Computed values

## spinel Fe₂GeO₄
r2SCAN+D4 results
ΔE_f: -1.61 eV per atom

## ErAu (space group Pm-3m)
PBEsol results
ΔE_f: -0.90 eV per atom

## rock-salt NaCl (space group Fm-3m, #225)
MS2 results
ΔE_f: -1.95 eV per atom
observed: formation enthalpy = -411.15 kJ/mol (halite, 298 K)

## YbKSiS₄ (space group P2₁, #4)
B3LYP results
ΔE_f: -1.44 eV per atom

## rock-salt CeS
optB88-vdW results
ΔE_f: -2.17 eV per atom
observed: formation enthalpy = -459.4 kJ/mol (298 K)

## CuN₃ (space group I4₁/a, #88)
revPBE results
ΔE_f: 0.65 eV per atom
observed: formation enthalpy = 281 kJ/mol

## millerite (NiS) (space group R3m)
vdW-DF-cx results
ΔE_f: -0.46 eV per atom
observed: formation enthalpy = -82 kJ/mol (millerite, 298.15 K)

## 6H-B phase of NiBa₃Sb₂O₉
r2SCAN+rVV10 results
ΔE_f: -2.34 eV per atom

## CuSr₂O₂Cl₂ (space group I4/mmm, #139)
B3LYP results
ΔE_f: -2.31 eV per atom

## SnGa₄Ba₄Se₁₂ (space group P-42₁c, #114)
AM05 results
ΔE_f: -1.18 eV per atom

## Cu3SbSe4 (space group I-42m)
rVV10 results
ΔE_f: -0.15 eV per atom
observed: formation enthalpy = -178 kJ/mol, or -0.231 eV per atom (at 298 K, by electromotive force measurements)

## CuMg₂ (space group Fddd, #70)
r2SCAN+D3 results
ΔE_f: -0.09 eV per atom
observed: formation enthalpy = -28.8 kJ/mol, or -0.0995 eV/atom (298 K)

## In₂Te₃ (space group Imm2, #44)
PBEsol results
ΔE_f: -0.25 eV per atom
observed: In2Te3 (F-43m): formation enthalpy = -47.4 kcal/mol, or -0.411 eV/atom (298 K, combustion calorimetry)

## NbRh3 (space group Pm-3m)
B3LYP results
ΔE_f: -0.70 eV per atom

## L12 Ni₃Fe
AM05 results
ΔE_f: -0.07 eV per atom

## Cu₂Cs₃I₅ (space group Pnma, #62)
vdW-DF2 results
ΔE_f: -1.11 eV per atom

## low-temperature GeS₂ (space group Fdd2, #43)
r2SCAN+rVV10 results
ΔE_f: -0.39 eV per atom
observed: GeS2 (phase not stated): formation enthalpy = -125.4 kJ/mol (298 K)

## Tl-2212 (Cu₂CaBa₂Tl₂O₈)
rev-vdW-DF2 results
ΔE_f: -1.67 eV per atom

## inverse Heusler CoFe₂Si (space group F-43m, #216)
BLYP results
ΔE_f: -0.19 eV per atom

## cubic Sc2O3 (space group Ia-3)
vdW-DF3-opt2 results
ΔE_f: -3.79 eV per atom
observed: formation enthalpy = -1906.7 kJ/mol (298 K)

## NbS₂Cl₂ (space group C2/m, #12)
PBE results
remark: it relaxed far from the starting structure
ΔE_f: -1.06 eV per atom

## ErPdBi (space group F-43m)
vdW-DF2 results
ΔE_f: -0.84 eV per atom

## HfCs₂F₆ (space group P-3m1, #164)
PBE+D3 results
ΔE_f: -3.48 eV per atom

## TmPt2 (space group Fd-3m)
optB88-vdW results
ΔE_f: -1.13 eV per atom

## Sn₃Zr₅ (space group P6₃/mcm, #193)
RPBE results
ΔE_f: -0.53 eV per atom
observed: formation enthalpy = -570 kJ/mol, or -0.738 eV per atom

## full-Heusler Ni2HfSn (space group Fm-3m)
LDA results
ΔE_f: -0.55 eV per atom

## orthorhombic FeLuO₃
r2SCAN+D3 results
ΔE_f: -2.81 eV per atom

## La₃Se₄ (space group I-43d, #220)
rev-vdW-DF2 results
ΔE_f: -2.08 eV per atom
observed: formation enthalpy = -1340 kJ/mol (298 K)

## Pb₂RbCl₅ (space group P2₁/c, #14)
PBEsol results
ΔE_f: -1.42 eV per atom

## Sr3Cu2Sc2O5S2 (space group I4/mmm)
BEEF-vdW results
ΔE_f: -2.46 eV per atom

## L21 SnTiRu₂
HSE06+D3 results
ΔE_f: -0.95 eV per atom

## CdCl2-type NiI₂
HSE06 results
ΔE_f: -0.63 eV per atom
observed: formation enthalpy = -22.4 kcal/mol (298 K)